Simulation summary

Formula, Symmetry, Method, Remark, Enthalpy of formation [eV per atom], experiment
tetragonal In6NiCuPd4, No. 139, LDA, doubtful: it includes the strain energy of another functional's geometry, -0.36, -
monoclinic WMoSn2Pt2S12, No. 5, r²SCAN+rVV10, -, -0.51, -
monoclinic MoVUO6, No. 8, r2SCAN, doubtful: it includes the strain energy of another functional's geometry, -2.79, -
Ca2Nb2O7, C2/m, PBEsol, -, -2.98, Ca2Nb2O7 (P21): formation enthalpy -3346 kJ/mol (298.15 K)